First-principles data

TaZnAl₂ (P4/mmm) by rev-vdW-DF2 => mean atomic volume 15.4 A^3/atom
Al3NPAs (Cm) by r2SCAN => mean atomic volume 17.1 A^3/atom
ZrNb₃N₄ (Pm-3m) by PBEsol => mean atomic volume 10.8 A^3/atom
ordered Ge₀.₁₂₅Si₀.₈₇₅C (F-43m) by PET-OMAD-S (machine-learned potential) => mean atomic volume 10.5 A^3/atom
NiCuAl₂ (Fm-3m) by PET-OMat-S (machine-learned potential) => mean atomic volume 12.5 A^3/atom
Y₂LuInO (P4/mmm) by LDA => mean atomic volume 19.9 A^3/atom
NbO (Pm-3m), +3% biaxial strain in the (110) plane by HSE06 => mean atomic volume 12.8 A^3/atom [experiment: unstrained NbO (Pm-3m): volume = 12.44 Å³/atom (diffraction)]
AgInGa (Ima2) by PET-OMAD-S (machine-learned potential) => mean atomic volume 19.7 A^3/atom
SrAg₂S₂ (P-3m1) by LDA => mean atomic volume 20.7 A^3/atom
ordered Sr₃As₁.₅P₀.₅ (Cm) by r2SCAN (remark: doubtful: it relaxed to a cell whose proportions differ from the given one's by over 8%) => mean atomic volume 33.0 A^3/atom
ordered MgS₀.₅Te₀.₅ (P3m1), -1% uniaxial strain along [0001] by r2SCAN => mean atomic volume 27.8 A^3/atom
Be₃CdS₃Se (R3m) by r2SCAN => mean atomic volume 17.5 A^3/atom